Simulation summary

| compound | symmetry | system | theory | theoretical band-gap energy [eV] | measured |
|---|---|---|---|---|---|
| tetragonal Ti4H5 | P-42m | -3% isotropic strain within the (001) plane | DFT (PBE) | 0.00 | - |
| monoclinic Pd2Ni6Ge7Si | Pm | +0.5% isotropic strain within the (001) plane | AM05 | 0.00 | - |
| La2Zr2O7 pyrochlore | - | uniaxial strain ε = +3% along [001] | DFT (PBE) | 3.91 | - |
| orthorhombic LaHf2Zr | Pmm2 | - | DFT (PBEsol) | 0.00 | - |
| hexagonal Ta2InC | P6_3/mmc | - | DFT (PBE) | 0.00 | - |
| rhombohedral LuGaAl2O6 | R3 | - | HSE06@PBE | 5.92 | - |
| cubic RbGaO2 | Fd-3m | +2% isotropic strain within the (001) plane | HSE06@PBE | 4.18 | - |
| cubic ZnCd3O4 | P-43m | -1% isotropic strain within the (111) plane | DFT (PBE) | 0.00 | unstrained ZnCd3O4 (alloy, Fm-3m): optical gap 2.8 eV |
| TaSi2 | P6222 | on the lattice of TaGe2 | RPBE | 0.00 | unstrained TaSi2 (P6422): band gap 0 eV (a metal, no gap) |
| hexagonal GaTaC2 | P6_3mc | - | GW (G0W0 from PBE) | 0.94 | - |
| cubic AgBr | F-43m | +0.5% isotropic strain within the (001) plane | DFT (r2SCAN) | 1.48 | unstrained AgBr (Fm-3m): band gap 2.8 eV (probably optical gap) |
| trigonal Ge3Si | P3m1 | - | B3LYP | 1.25 | - |
| Na2Zn2O3 | P43212 | +2% biaxial strain in the (100) plane, other dimensions held | DFT (PBEsol) | 1.15 | - |
| orthorhombic Ge4SSe3 | Pmc2_1 | uniaxial strain ε = -3% along [100] | DFT-LDA | 0.71 | GeS0.25Se0.75 (alloy, Pnma): band gap 1.27 eV (nanostructure, diffuse reflectance) |
| HfZr4O10 | R-3m | at 20 GPa | HSEsol | 5.16 | - |
| CdSSe4 | Pmn21 | +1.6% uniaxial strain along [100] | HSE06@PBE | 1.34 | - |